Simulation summary

When ordered Zr0.5Ti0.5O2 (P-4m2, tetragonal) (under an applied pressure of 4 GPa) is calculated with GGA-PBE, the average volume per atom is 10.6 Å³ per atom.

We ran GGA-PBE on Ir2CoNiSi4 (Pm) and found that its average volume per atom is 13.4 Å³ per atom.

As measured, unstrained CaSb2O6 (P-31m) has a volume of 13.27 Å³/atom (294 K, diffraction). We ran CHGNet 0.3.0 (machine-learned potential) on PbSb2O6-type CaSb2O6 (biaxially strained by +0.8% in the (10-10) plane) and found that its average volume per atom is 14.0 Å³ per atom.

When ordered Cs0.5Li1.5S (P-3m1, trigonal) is calculated with PET-OMAD-S (machine-learned potential), the average volume per atom is 31.2 Å³ per atom.

When AlFe2BiO6 (R3, rhombohedral) is calculated with GGA-PBE, the average volume per atom is 11.3 Å³ per atom.

We ran GGA-PBEsol on Ge5S2Se3 (C2/m) and found that its average volume per atom is 20.5 Å³ per atom.

When Co6TaTi (P4/mmm, tetragonal) is calculated with SCAN, the average volume per atom is 11.3 Å³ per atom.

Measurements on IrSi (Pnma) at ambient pressure find a volume of 13.99 Å³/atom (diffraction). When IrSi (Pmmn) (at 8 GPa) is calculated with PET-OMAD-S (machine-learned potential), the average volume per atom is 13.0 Å³ per atom.

We ran SevenNet-l3i5 (machine-learned potential) on LiBiO3 (R32) and found that its average volume per atom is 12.4 Å³ per atom.

When KBiHf2O6 (Amm2) (at 8 GPa) is calculated with GGA-PBEsol, the average volume per atom is 13.3 Å³ per atom.

We ran r²SCAN+D3(BJ) on InScS3 (P3m1, trigonal) and found that its average volume per atom is 24.3 Å³ per atom.

We ran GGA-PBEsol on TlAlPAs (Cc) and found that its average volume per atom is 24.7 Å³ per atom.